crystal; space group; system; method; result; experiment
GaCr₆As; Pm3̄; -; GGA-PBEsol; average DOS within approximately ±0.4 eV of the Fermi level 0.754 states/eV per atom; -
rubidium(001); I4/mmm; t_film = 16.0 Å; HISS; calculated VBM–CBM gap 0.00 eV; bulk Rb (Im-3m): band gap 0 eV (a metal, no gap)